Task: estimate the PBE result for an atomically thin sheet of FeCl3.
Answer: ionization energy 7.30 eV

Q: What does PBE give for orthorhombic tridymite (SiO2) (space group No. 20) (+3% strain along [010], no Poisson relaxation)?
A: The calculated band gap is 6.10 eV.
As measured, unstrained SiO2 (phase not stated) has a band gap of 9.0 eV (300 K).

Task: estimate the PBE result for B3PAsSb (space group No. 156).
Answer: calculated smallest direct gap 1.533 eV

Q: What does PBEsol give for Tl (space group No. 194)?
A: The resistivity times mean free path, ρλ (along c) is 8.677 10⁻¹⁶ Ω m².

Q: What does LDA give for CdZnSn2O6 (space group No. 146) ((10-10)-plane biaxial strain: +1.5%)?
A: The mean in-plane stress, positive in tension is 3.211 GPa.

Task: estimate the PBE result for Ga5As3Sb2 (space group No. 5).
Answer: formation energy -0.26 eV/atom

Q: What does MACE-MPA-0 (machine-learned potential) give for Ir6AgNi (space group No. 187)?
A: The shear modulus (Hill average) is 100.2 GPa, the Young's modulus (Hill average) is 269.7 GPa, the elastic constant C11 is 469.3 GPa, the elastic constant C12 is 220.0 GPa, the elastic constant C13 is 203.4 GPa and the elastic constant C33 is 432.2 GPa.

Q: What does r2SCAN give for Sr2ScTaO6 (space group No. 38) (remark: doubtful)?
A: The hole mass (harmonic mean over directions) is 1.465 m_e.

Q: What does r2SCAN give for FeCo2O4 (space group No. 74)?
A: The largest spin moment on one atom is 4.080 μB.

Task: estimate the PBE result for Mg7Ti (space group No. 225).
Answer: density of states within about 0.2 eV of the Fermi level 0.595 states/eV per atom, spin polarisation near the Fermi level -41.26 %, shear modulus (Hill average) 22.75 GPa, Young's modulus (Hill average) 57.87 GPa, elastic constant C11 55.20 GPa and elastic constant C12 35.72 GPa

Task: estimate the r2SCAN+D3(BJ)-ATM result for rock salt ZnO (space group No. 225).
Answer: volume 9.6 Å³/atom
In the lab, ZnO (P63mc) shows a volume of 11.90 Å³/atom (298 K, diffraction).

Task: estimate the HSE06@PBE result for Cs2Pb2Br3I3 (space group No. 25) (same cell size and shape as Cs2Pb2Cl3I3).
Answer: calculated smallest direct gap 1.930 eV
As measured, Cs2Pb2Br3I3 (alloy, Pnma) has a band gap of 2.17 eV (film, 295 K, optical absorption).

Q: What does MACE-MPA-0 (machine-learned potential) give for GaAlCO (space group P3m1) (remark: doubtful: it relaxed to a cell whose proportions differ from the given one's by over 8%; without LO-TO splitting)?
A: The highest zone-center phonon frequency is 646 cm-1.

Q: What does PBEsol give for Be4CdS5 (space group No. 119)?
A: The mean electron effective mass is 0.43 m_e.

Task: estimate the PBE result for Sn3SiGe4 (space group No. 156).
Answer: lattice constant a 4.260 Å, lattice constant c 14.19 Å, density 5.025 g/cm³, mean distance to the nearest neighbour 2.573 Å, shortest distance from Ge to its first shell of neighbours 2.462 Å and longest distance from Ge to its first shell of neighbours 2.676 Å

Q: What does PBEsol give for NiSiAs (space group No. 216)?
A: The density of states within about 0.2 eV of the Fermi level is 0.587 states/eV per atom and the mean Fermi velocity is 5.758 10⁵ m/s.

Task: estimate the PBEsol result for 2H delafossite AuAlO2 ((0001)-plane biaxial strain: +0.5%) (remark: doubtful).
Answer: hole mass (harmonic mean over directions) 1.547 m_e

Task: estimate the HSE06 result for W3MoSe8 (space group P-6m2).
Answer: calculated smallest direct gap 1.550 eV

Q: What does r2SCAN give for Sb8Se3Te (space group No. 156) ((0001)-plane biaxial strain: -3.6%)?
A: The lattice constant a is 4.011 Å, the lattice constant c is 25.28 Å, the density is 6.311 g/cm³, the mean distance to the nearest neighbour is 2.864 Å, the shortest distance from Te to its first shell of neighbours is 2.983 Å and the longest distance from Te to its first shell of neighbours is 3.858 Å.

Q: What does PBE+D3(BJ) give for PtTe2 (space group P-3m1) (remark: without LO-TO splitting)?
A: The highest zone-center phonon frequency is 170 cm-1.

Q: What does PBE give for La2ZnTi3O10 (space group I-4m2) (+1% biaxial strain in the (001) plane)?
A: The energy relative to the unstrained cell is 1.728 meV/atom and the mean in-plane stress, positive in tension is 2.280 GPa.

Q: What does PBEsol give for Tl2SbBr (space group P-6m2) (remark: doubtful: it includes the strain energy of another functional's geometry)?
A: The formation energy is -0.25 eV/atom.

Q: What does PBE give for SnGeSi2O8 (space group No. 10) ((001)-plane biaxial strain: +1.2%)?
A: The lattice constant a is 4.493 Å, the lattice constant b is 2.927 Å, the lattice constant c is 8.820 Å, the density is 5.377 g/cm³, the mean distance to the nearest neighbour is 1.850 Å and the shortest distance from Ge to its first shell of neighbours is 1.919 Å.

Q: What does PBEsol give for MgCd2Zn2Te5 (space group No. 44) ((001)-plane biaxial strain: +2%)?
A: The calculated band gap is 1.02 eV.

Q: What does HSE06@PBE give for CdI2-type MgCl2 ((0001)-plane biaxial strain: +1.5%)?
A: The calculated band gap is 6.71 eV.
As measured, unstrained MgCl2 (R-3m) has a band gap of 9.2 eV.

Q: What does PBE give for L10 MnNi (space group P4/mmm) (at 9 GPa)?
A: The net magnetic moment is 0.00 μB/atom.

Task: estimate the PBEsol result for α-MgSO4 (uniaxial strain ε = +2.4% along [010]).
Answer: lattice constant a 5.148 Å, lattice constant b 8.099 Å, lattice constant c 6.456 Å, density 2.970 g/cm³, mean distance to the nearest neighbour 1.571 Å and shortest distance from O to its first shell of neighbours 1.461 Å
Experimentally, MgSO4 (Cmcm) has a = 5.175, b = 7.876, c = 6.495 Å (300 K, neutron powder diffraction, on the paper's own axes). Experimentally, unstrained MgSO4 (orthorhombic, Cmcm) has a density of 2.96 g/cm³.

Task: estimate the SevenNet-0 (machine-learned potential) result for Sn3SiGe5C9 (space group P31m) (-2% biaxial strain in the (0001) plane).
Answer: volume 13.1 Å³/atom

Q: What does r2SCAN give for Mg2CdGe3O6 (space group Cm)?
A: The volume is 14.3 Å³/atom.

Task: estimate the PET-OMAD-S (machine-learned potential) result for TiW2Ge3Si3 (space group Cm) (remark: without LO-TO splitting).
Answer: highest zone-center phonon frequency 368 cm-1

Q: What does PBE give for an atomically thin sheet of GeBi2Te4 (in-plane εxx = εyy = +0.5%)?
A: The energy relative to the unstrained cell is 0.302 meV/atom and the mean in-plane stress, positive in tension is 0.479 N/m.

Q: What does PBEsol give for MgCd2ZnS4 (space group No. 156)?
A: The elastic constant C13 is 46.42 GPa, the elastic constant C33 is 105.2 GPa, the elastic constant C44 is 16.68 GPa, the Poisson's ratio (Hill average) is 0.361, the longitudinal speed of sound in a polycrystal is 4.705 km/s and the transverse speed of sound in a polycrystal is 2.192 km/s.